According to DFT-PBE, Tb4N2Se3 in #12 has a volume per atom of 23.5 A^3/atom. As measured, it has a volume of 23.02 Å³/atom (diffraction).
At the DFT-PBE level, HfSeS in #156 shows a volume per atom of 27.8 A^3/atom.
At the DFT-r2SCAN level, PdPbK2F6 in #225 shows a volume per atom of 18.5 A^3/atom.
According to DFT-PBE, LiSb in #14 has a volume per atom of 23.7 A^3/atom.